Calculated properties

At the GGA-PBEsol level, ordered Mg0.25Hg0.75S (space group C2/m) shows an E_f of -0.40 eV/atom.

At the rVV10 level, Zr4SSe6Te (space group P3m1) shows an E_f of -1.30 eV/atom.

According to RS-DDH, C16H8F6O6S2 (space group P-1) has a calculated minimum vertical band gap of 4.360 eV.

In the lab, NbAs (I41md) shows a bulk modulus of 179.6 GPa (tetragonal, powder, 300 K, high-pressure XRD). According to rev-vdW-DF2, niobium arsenide (NbAs) (space group I41md) has a compression modulus of 161 GPa.

According to vdW-DF-C09, LiNGeO (space group R-3) has a direction-averaged hole mass m_h (harmonic mean) of 1.365 mₑ.

According to PET-OMat-S+D3(BJ) (machine-learned potential), RbLiSe (space group P4/nmm) (under uniaxial strain of +1.2% in the [100] direction) (remark: without LO-TO splitting) has an ω_max(Γ) of 356 1/cm.

At the revTPSS level, NbWCo4 (space group F-43m) (remark: doubtful: it includes the strain energy of another functional's geometry) shows an E_f of -0.01 eV/atom.

According to GGA-PBEsol, Hg4ZnSe4Te (space group Imm2) (+1% biaxial strain in the (001) plane) has a volume of 28.9 Å^3/atom.